Simulation summary

Q: What does GW (G0W0 from PBE) give for 2H-SiGe (-2.4% (0001) biaxial strain)?
A: The calculated band gap is 0.74 eV.
In experiments on Si0.5Ge0.5 (alloy, amorphous), the optical gap is 1.45 eV (film, hydrogenated a-Si,Ge:H, about 50 at.% Ge, glow discharge, Tauc plot).

Q: What does HSE06 give for Nb<sub>2</sub>SeTe<sub>3</sub> (space group P3m1)?
A: The calculated band gap is 0.00 eV.

Task: estimate the revTPSS result for La<sub>2</sub>Y<sub>2</sub>Si<sub>3</sub> (space group P-6m2).
Answer: calculated band gap 0.00 eV

Task: estimate the WC result for cubic perovskite SrSnO<sub>3</sub> (external pressure of 2.5 GPa).
Answer: calculated band gap 1.19 eV
In experiments on SrSnO3 (Pnma) at ambient pressure, the band gap is 4.1 eV.

Q: What does AM05 give for Ru<sub>2</sub>NF<sub>2</sub>Cl (space group Pmmm)?
A: The calculated band gap is 0.00 eV.

Q: What does HSE06 give for GaP (space group P6<sub>3</sub>mc) (cell parameters taken from InP)?
A: The calculated band gap is 0.54 eV.
As measured, unstrained GaP (phase not stated) has a band gap of 2.24 eV (indirect, approximate).

Task: estimate the r2SCAN result for rutile HfO<sub>2</sub>.
Answer: calculated band gap 4.53 eV
As measured, HfO2 (phase not stated) has a band gap of 5.65 eV (indirect).

Task: estimate the HSE06 result for Au<sub>4</sub>HfS<sub>4</sub> (space group I-42m).
Answer: calculated band gap 0.68 eV

Q: What does HSE06@PBE give for SrAgSCl (space group P4/nmm)?
A: The calculated band gap is 2.19 eV.

Q: What does PBEsol give for AgAu<sub>3</sub>O<sub>2</sub> (space group R-3m)?
A: The calculated band gap is 0.78 eV.

Task: estimate the r2SCAN result for L11 CuPt.
Answer: calculated band gap 0.00 eV

Q: What does HSE06@PBE give for In3GaP3As (space group Pmm2) (-1.2% biaxial strain in the (001) plane)?
A: The calculated band gap is 1.18 eV.